First-principles data

formula, symmetry, system, expt., theory, remark, result
dicopper oxide, "Pn-3m, No. 224", +3% [111] uniaxial strain, unstrained Cu2O (Pn-3m): volume = 12.97 Å³/atom (diffraction), PBEsol, -, volume 12.8 Å³/atom
Y2InScO6, "R3, No. 146", -, -, PET-OMat-S (machine-learned potential), -, volume 13.6 Å³/atom
FeNiZnPb, P4mm, -, -, PET-OMat-S (machine-learned potential), -, volume 16.0 Å³/atom
ordered In0.5Sc0.5N, "P3m1, No. 156", -, -, PBEsol, -, shear modulus (Hill average) 47.05 GPa; Young's modulus (Hill average) 126.9 GPa; elastic constant C11 224.9 GPa; elastic constant C12 124.2 GPa; elastic constant C13 106.6 GPa
Al4C2Ge, R3m, at 2 GPa, -, PBE, -, lattice constant a 3.211 Å; lattice constant c 33.63 Å; density 3.394 g/cm³; mean distance to the nearest neighbour 2.124 Å; shortest distance from Ge to its first shell of neighbours 2.555 Å; longest distance from Ge to its first shell of neighbours 2.555 Å
Cr2FeS2Se2, "C2/m, No. 12", "biaxial ε_∥ = -1.6%, (001) plane", -, PBE, -, lattice constant a 12.46 Å; lattice constant b 3.436 Å; lattice constant c 6.226 Å; density 5.321 g/cm³; mean distance to the nearest neighbour 2.422 Å; shortest distance from Se to its first shell of neighbours 2.464 Å
SnTiPb2O6, "Pmm2, No. 25", -, -, PBEsol, -, formation energy -1.91 eV/atom
ordered WS1.5Te0.5, "P3m1, No. 156", -3.6% [1-100] uniaxial strain, -, GW (G0W0@LDA), -, calculated band gap 1.04 eV
ZnSnO3, R32, -, -, SevenNet-l3i5 (machine-learned potential), -, bulk modulus 151 GPa
Hf2NbO6, P-3m1, -1.5% biaxial strain in the (0001) plane, -, PBEsol, -, volume 10.3 Å³/atom
Mn2NCl, "P3m1, No. 156", FM state, -, PBEsol, -, lattice constant a 3.137 Å; lattice constant c 5.864 Å; density 5.294 g/cm³; mean distance to the nearest neighbour 1.947 Å
geikielite (MgTiO3), R-3, -, volume = 10.25 Å³/atom (diffraction), PW91, -, volume 10.5 Å³/atom
WCr3Sb4, "P2/m, No. 10", -, -, MACE-MPA-0 (machine-learned potential), doubtful: it relaxed to a cell whose proportions differ from the given one's by over 8%, lowest optical phonon at the zone centre (negative if imaginary) -66.76 cm⁻¹
MgGa2N2F2, F-43m, -, -, PW91, doubtful: it includes the strain energy of another functional's geometry, formation energy -1.34 eV/atom
AlB2-type ScB2, P6/mmm, -1.5% uniaxial strain along [1-100], -, r2SCAN, -, "density of states within about 0.2 eV of the Fermi level 0.283 states/eV per atom; mean Fermi velocity 6.335 10⁵ m/s; energy relative to the unstrained cell 3.779 meV/atom; uniaxial stress, positive in tension -7.816 GPa"
SnSe2O6, Pa-3, -0.75% uniaxial strain along [001], -, PBEsol, -, "energy relative to the unstrained cell 0.085 meV/atom; uniaxial stress, positive in tension -0.182 GPa"
In5LiSe8, "F-43m, No. 216", -, -, r2SCAN, -, formation energy -0.78 eV/atom
B2 W0.5Mo0.5, "Pm-3m, No. 221", -, -, LDA, -, density of states within about 0.2 eV of the Fermi level 0.516 states/eV per atom; mean Fermi velocity 6.596 10⁵ m/s
ReMoTe4, "P-6m2, No. 187", -, -, rVV10, -, density of states within about 0.2 eV of the Fermi level 0.581 states/eV per atom; spin polarisation near the Fermi level 21.95 %; largest spin moment on one atom 0.404 μB
Zn2CdMgS4, "P3m1, No. 156", -2% [0001] uniaxial strain, -, PBE, -, "hole mass (harmonic mean over directions) 0.527 m_e; energy relative to the unstrained cell 2.635 meV/atom; uniaxial stress, positive in tension -1.792 GPa"
NiNaRb2F6, "Fm-3m, No. 225", -, -, PBE+U, -, largest spin moment on one atom 2.330 μB
ordered Cd0.5Zn0.5O, "P-4m2, No. 115", -, -, PBE, -, volume 14.4 Å³/atom
SnGe2Si3N8, "Pm, No. 6", "biaxial ε_∥ = -1.2%, (010) plane", -, r2SCAN, without LO-TO splitting, highest zone-center phonon frequency 1053 cm-1
Al3GaO6, R3, +1% biaxial strain in the (0001) plane, -, PBEsol, -, volume 9.0 Å³/atom
ordered Ge0.75Si0.25, "P-4m2, No. 115", -, -, PBEsol, without LO-TO splitting, highest zone-center phonon frequency 399 cm-1
CuNi, "P4/mmm, No. 123", at the lattice parameters of AuCu, -, PW91, doubtful: it relaxed to a cell whose proportions differ from the given one's by over 8%, net magnetic moment 0.19 μB/atom
MnAuSrAs2, "I-4m2, No. 119", -, -, r2SCAN, -, net magnetic moment 0.83 μB/atom
zinc metasilicate, "Ibam, No. 72", -1.2% [001] uniaxial strain, -, PBE, -, longest distance from Si to its first shell of neighbours 1.636 Å; mean transverse strain 0.598 %
Mo2Nb2Se5S, "Pm, No. 6", "biaxial ε_∥ = +0.8%, (001) plane", -, GFN1-xTB (tight binding), -, "density of states within about 0.2 eV of the Fermi level 0.496 states/eV per atom; energy relative to the unstrained cell 0.986 meV/atom; mean in-plane stress, positive in tension 0.898 GPa"
HgZnTe2, P-4m2, -1.5% uniaxial strain along [001], -, PBE, -, mean transverse strain 0.571 %
WHfO4, "P4/mmm, No. 123", -1.5% [001] uniaxial strain, -, PBEsol, -, volume 10.1 Å³/atom
B2 FeRh, -, -, volume = 13.41 Å³/atom (diffraction), PET-OMat-S (machine-learned potential), -, volume 13.5 Å³/atom